Calculated properties

compound  space group  case  measured  theory  remark  result
Mg2CdZnSe4  Pm, No. 6  uniaxial ε_[100] = +2%, ε_⊥ = 0  -  DFT (PBE)  without LO-TO splitting  highest optical phonon frequency at Γ 272 cm^-1
NaCl-type CdS  -  -  -  AM05  -  energy difference ΔE with respect to the wurtzite phase 122.3 meV per atom
Pd2Ge  Pnma, No. 62  using the Ni2Ge cell parameters  -  DFT (PBE)  -  DOS within ~0.4 eV of E_F 0.279 states/eV per atom
La2TiGaO6  P4/mmm, No. 123  -  -  MACE-MPA-0 (machine-learned potential)  -  average volume per atom 12.2 Å³/atom
LaGaO3  C2/m, No. 12  -  LaGaO3 (Pnma): bulk modulus 165 GPa (second-order Birch-Murnaghan fit to published V-P data)  SevenNet-l3i5 (machine-learned potential)  -  bulk modulus B_0 114 GPa
TaMo2N3  P63/mmc, No. 194  -  -  DFT (PBEsol)  -  formation energy per atom -0.80 eV atom⁻¹
MgZnO2  P3m1, No. 156  +2% (0001) biaxial strain  MgZnO2 (alloy, P63mc): band gap 4.5 eV (film)  PBE0@PBE  -  calculated minimum direct energy gap 4.164 eV
GdNdPb9  Pmmn, No. 59  -  -  PBE+U  -  lattice constant a 4.913 Å; b 10.72 Å; c 13.71 Å
CoPtNi2Si4  Pm, No. 6  -  -  GFN1-xTB (tight binding)  doubtful: it relaxed to a cell whose proportions differ from the given one's by over 8%  lowest Γ-point phonon frequency excluding acoustic modes (imaginary reported as negative) 75.44 cm^-1
InTe  P63/mmc, No. 194  -  InTe (P63/mmc): band gap 2.1 eV (film, 1 layer, scanning tunnelling spectroscopy)  DFT-LDA  doubtful: the gap is so narrow that the bands may be crossed or inverted  calculated minimum direct energy gap 0.268 eV
ZrSn3S6Te2  Cm, No. 8  -  -  PET-OMAD-S (machine-learned potential)  -  average volume per atom 25.5 Å³/atom
GaAlAs2  P3m1  -  -  PBE+D3(BJ)  -  effective mass of electrons 0.07 m0
M-type LuTaO4  -  -0.5% (010) biaxial strain  unstrained LuTaO4 (P2/c): volume 11.92 Å³/atom (diffraction)  CHGNet 0.3.0 (machine-learned potential)  -  average volume per atom 11.9 Å³/atom
cubic LaAlO3  Pm-3m, No. 221  +1.5% [110] uniaxial strain  unstrained LaAlO3 (perovskite, R-3c): band gap 5.6 eV  PBE0@PBE  -  calculated bandgap energy 5.70 eV
Mg4PbSiO8  F-43m, No. 216  +3% biaxial strain in (111), no Poisson relaxation  -  DFT (PBEsol)  -  average distance from each atom to its closest neighbor 1.921 Å; shortest bond length from Mg to its first coordination sphere 2.024 Å; distance from magnesium to the furthest atom in its first coordination sphere 2.272 Å
InGaO3  R32  -1.5% biaxial strain in the (11-20) plane  -  DFT (PBE)  -  lattice strain perpendicular to the (11-20) planes 1.306 %
Fe3Co5  Pmm2, No. 25  -  -  EAM (force field)  -  average volume per atom 11.3 Å³/atom
LiGaO2  Pna21, No. 33  -  volume 10.75 Å³/atom (diffraction)  DFT (r2SCAN)  -  average volume per atom 10.8 Å³/atom
L12 PtPd3  Pm-3m  on the lattice of MnPd3  -  PET-OMat-S (machine-learned potential)  -  Hill-averaged shear modulus G_H 48.86 GPa; Young's modulus E in the Hill approximation 135.3 GPa; C11 230.1 GPa; C12 178.1 GPa; C44 74.42 GPa; isotropic Poisson ratio (VRH) 0.385
Fe2CoMnB2  Fmm2, No. 42  -  -  MACE-MPA-0 (machine-learned potential)  -  formation energy per atom -0.31 eV atom⁻¹
CdTe  P63/mmc  -  -  r2SCAN+rVV10  doubtful: it includes the strain energy of another functional's geometry  energy difference ΔE with respect to the wurtzite phase 150.1 meV per atom
MgSn2ZnO4  P4mm, No. 99  -  -  DFT-LDA  -  reciprocal of the direction-averaged inverse hole effective mass 0.706 m0
Na3Cu3NAs  Pmmm, No. 47  using the Ag3Cu3NAs cell parameters  -  DFT (PBE)  -  DOS within ~0.2 eV of E_F 0.164 states/eV per atom
SnBrI  -  2D sheet, using the PbBrI cell parameters  -  HSE06@PBE  -  calculated minimum direct energy gap 3.311 eV
wurtzite GaAs  P63mc, No. 186  -3% (0001) biaxial strain  -  PBEsol+D3  -  energy relative to the unstrained structure 23.14 meV per atom; average of the two in-plane principal stresses (tension taken as positive) -5.691 GPa
GeSi2  Cm, No. 8  at 4 GPa  -  GFN1-xTB (tight binding)  -  average volume per atom 21.8 Å³/atom
Zr2Br5Cl3  P1, No. 1  +2.4% biaxial strain in (010), no Poisson relaxation  -  DFT-LDA  doubtful  effective mass of electrons 2.99 m0
AuCu3-type ThSn3  -  -  -  PET-MAD-S 1.6 (machine-learned potential)  -  bulk modulus B_0 78 GPa
MgCu2-type ScAl2  -  -0.75% [111] uniaxial strain  -  DFT (PBE)  -  average volume per atom 18.1 Å³/atom
In3GaP4  P-43m, No. 215  -1% [111] uniaxial strain  In0.75Ga0.25P (P63mc): band gap 1.6 eV (nanostructure, 10 K, photoluminescence assigned to band-to-band emission)  PBE0@PBE  -  calculated minimum direct energy gap 2.287 eV
Ba3SnTi2O9  P4/mmm, No. 123  +1.6% [001] uniaxial strain  -  DFT (PBE)  -  average transverse strain -0.407 %
Ti2VCu3  P3m1, No. 156  -  -  r2SCAN+SOC  -  DOS within ~0.2 eV of E_F 0.818 states/eV per atom